Computed values

rock-salt LiBr in Fm-3m, cubic, on the r2SCAN structure
functional: r2SCAN with independent particles and G0W0's gap, at 589 nm
optical refractive index: 1.75
refractive index anisotropy (Δn): 0.000
experiment: refractive index = 1.778 (cubic, single crystal, at 1000 nm, 298 K)

MgTe<sub>2</sub>O<sub>5</sub> in Pbcn, orthorhombic
functional: DFT (LDA)
a-axis lattice constant: 7.198 Å
cell length b: 10.485 Å
unit-cell parameter c: 5.861 Å
experiment: a = 7.239, b = 10.658, c = 5.988 Å (295 K, diffraction, on the paper's own axes)

Be3Al2Si6O18 in P6/mcc
functional: PBE0
formation energy per atom: -2.97 eV per atom
experiment: formation enthalpy = -9007 kJ/mol (beryl, 298 K)

Co<sub>3</sub>S<sub>4</sub> in Fd-3m, cubic
functional: DFT-r2SCAN
cohesion energy: 4.23 eV per atom

NaCl-type YbTe
functional: LAK
computed band gap E<sub>g</sub>: 0.00 eV
experiment: band gap = 2.0 eV

MgFe2O4 in Imma
functional: DFT-r2SCAN
remark: without LO-TO splitting
highest phonon wavenumber at q = 0 (without LO–TO splitting): 679 cm-1

Li<sub>2</sub>WO<sub>6</sub>Te in P2<sub>1</sub>/c, monoclinic
functional: DFT-PBE
computed band gap E<sub>g</sub>: 3.52 eV

anti-CdCl2-type Y<sub>2</sub>C
functional: revPBE+D3
net spin moment: 0.13 μB per atom

Ba$_3$ThSe$_7$ in #44
functional: BLYP
computed direct band gap: 0.94 eV

Pb<sub>2</sub>V<sub>2</sub>O<sub>11</sub>Se<sub>2</sub> in P-1, triclinic
functional: PBE+U
a-axis lattice constant: 6.966 Å
cell length b: 7.302 Å
unit-cell parameter c: 10.103 Å
unit-cell parameter α: 97.42 degrees
β angle: 93.14 degrees
unit cell angle ∠(a, b): 95.39 degrees

pyrite-type NiSe2 in Pa-3
functional: DFT-PBEsol
net spin moment: 0.00 μB per atom

NaSb in P2<sub>1</sub>/c, monoclinic
functional: r2SCAN+rVV10
cohesion energy: 2.40 eV per atom

InCl<sub>3</sub> in C2/m, monoclinic
functional: vdW-DF2
formation energy per atom: -1.27 eV per atom
experiment: formation enthalpy = -128.4 kcal/mol (298 K)

Cu2MgSiS4 in Pmn21
functional: AM05
a-axis lattice constant: 7.540 Å
cell length b: 6.367 Å
unit-cell parameter c: 6.140 Å
experiment: a = 7.563, b = 6.448, c = 6.179 Å (single crystal, single-crystal X-ray diffraction, on the paper's own axes)

rock-salt MnO in Fm-3m
functional: r2SCAN+U
remark: without LO-TO splitting
highest phonon wavenumber at q = 0 (without LO–TO splitting): 256 cm-1
experiment: highest zone-centre phonon = 292 cm⁻¹ (antiferromagnetic, rhombohedrally distorted rocksalt, single crystal, 5 K, far-infrared reflectivity)

hexagonal ReB2 in P63/mmc
functional: r2SCAN+D4
C<sub>33</sub>: 1093 GPa
C<sub>44</sub>: 283 GPa
C<sub>66</sub>: 261 GPa
experiment: C33 = 1023 GPa (hexagonal ReB2 type, 295 K, resonant ultrasound spectroscopy), C44 = 269 GPa (hexagonal ReB2 type, 295 K, resonant ultrasound spectroscopy), C66 = 241 GPa (hexagonal ReB2 type, 295 K, resonant ultrasound spectroscopy)

orthorhombic Cs<sub>2</sub>SO<sub>4</sub>
functional: AM05
computed direct band gap: 5.20 eV

rock-salt TmTe, 4f electrons in the valence
functional: DFT-PBE
remark: without LO-TO splitting
highest phonon wavenumber at q = 0 (without LO–TO splitting): 119 cm-1
experiment: zone-centre TO phonon = 115 cm⁻¹ (IR reflectivity)

lanthanum orthoferrite (FeLaO<sub>3</sub>)
functional: B3LYP
local spin moment on Fe: 3.92 μB
experiment: ordered moment = 4.6 μB (for Fe)

marcasite FeTe<sub>2</sub>
functional: r2SCANh
volume per atom: 21.2 Å³ per atom
experiment: volume = 21.44 Å³/atom (diffraction)

CdDyCsSe<sub>3</sub> in Cmcm, orthorhombic
functional: optB86b-vdW
remark: 4f levels left out
computed band gap E<sub>g</sub>: 2.05 eV
experiment: band gap = 2.57 eV (single crystal, (010) face)

cubic CdS in F-43m, cubic
functional: rVV10
a-axis lattice constant: 5.935 Å
experiment: a = 5.832 Å (X-ray diffraction)

zinc-blende SiC
functional: RPBE
volume per atom: 10.7 Å³ per atom
experiment: volume = 10.35 Å³/atom (diffraction)

livingstonite (HgSb<sub>4</sub>S<sub>8</sub>)
functional: DFT-PBEsol
remark: of the electrons alone, at long wavelengths
optical refractive index: 3.64
refractive index anisotropy (Δn): 0.644